{"compound": "WMoRu4Cu2", "space_group": "Amm2", "method": "DFT (PBEsol)", "bulk modulus [GPa]": 293}
{"compound": "silver aluminum sulfide (AgAlS2)", "space_group": "P-4m2", "system": "under 1 GPa", "method": "r2SCANh", "volume [Å³ per atom]": 20.8, "experiment": "AgAlS2 (P3m1) at ambient pressure: volume = 18.14 Å³/atom (diffraction)"}
{"compound": "molybdenum tungsten oxide (MoWO5)", "space_group": "Amm2", "method": "MACE-MPA-0 (machine-learned potential)", "shear modulus (Hill average) [GPa]": 54.91, "Young's modulus (Hill average) [GPa]": 147.8, "Poisson's ratio (Hill average)": 0.346, "longitudinal speed of sound in a polycrystal [km/s]": 6.257, "transverse speed of sound in a polycrystal [km/s]": 3.035, "elastic Debye temperature [K]": 418.2}
{"compound": "In4GaAlN6", "space_group": "P3m1", "method": "optB88-vdW", "volume [Å³ per atom]": 14.7}
{"compound": "Ba2Sr2As2O", "space_group": "I4/mmm", "method": "hybrid DFT (HSE06)", "computed smallest direct gap [eV]": 1.208, "hole mass (harmonic mean over directions) [m_e]": 0.309}
{"compound": "NiPtCuAl intermetallic", "space_group": "Pmmm", "system": "lattice fixed to that of AgPtCuAl", "method": "AM05", "computed band gap [eV]": 0.00}
{"compound": "Y2IrNi3 intermetallic", "space_group": "R-3m", "method": "PET-OMat-S (machine-learned potential)", "shear modulus (Hill average) [GPa]": 54.60, "Young's modulus (Hill average) [GPa]": 144.0, "elastic constant C11 [GPa]": 206.2, "elastic constant C12 [GPa]": 97.61, "elastic constant C13 [GPa]": 91.01, "elastic constant C33 [GPa]": 222.4}
{"compound": "Cd5STe4", "space_group": "R3m", "system": "uniaxial [1-100] strain of -0.8%", "method": "DFT (PBEsol)", "lowest optical phonon at the zone centre (negative if imaginary) [cm⁻¹]": 20.62}
{"compound": "γ-CuBr", "system": "under 0.5 GPa", "method": "MS0", "volume [Å³ per atom]": 22.4, "experiment": "CuBr (F-43m) at ambient pressure: volume = 23.09 Å³/atom (diffraction)"}
{"compound": "YPt2NiB", "space_group": "P4/mmm", "method": "DFT (PBEsol)", "lowest optical phonon at the zone centre (negative if imaginary) [cm⁻¹]": -83.14}
{"compound": "Ba2AuO2Br", "space_group": "R-3m", "method": "BLYP", "volume [Å³ per atom]": 29.1}
{"compound": "YLuV2O8", "space_group": "I-4m2", "method": "r2SCAN+D3(BJ)-ATM", "mean electron mass [electron masses]": 1.17}
{"compound": "CdZn2Te3", "space_group": "Cc", "system": "+0.75% biaxial strain in the (001) plane", "method": "DFT (PBEsol)", "remark": "without LO-TO splitting", "top optical phonon [cm⁻¹]": 179}
{"compound": "Ca3Mg2Cu2As4", "space_group": "P-3m1", "method": "LDA+SOC", "energy of formation [eV per atom]": -0.91}
{"compound": "Bi2Sb2SSeTe4", "space_group": "Cm", "system": "uniaxial [001] strain of -1%", "method": "optB86b-vdW", "computed band gap [eV]": 0.50}
{"compound": "TaZr2C3", "space_group": "P4/nmm", "method": "DFT (r2SCAN)", "resistivity from phonons at 300 K (in the basal plane) [μΩ cm]": 45.74, "resistivity from phonons at 300 K (along c) [μΩ cm]": 41.99, "electron-phonon coupling constant λ": 0.904, "electrons' mean free path at 300 K [nm]": 5.289}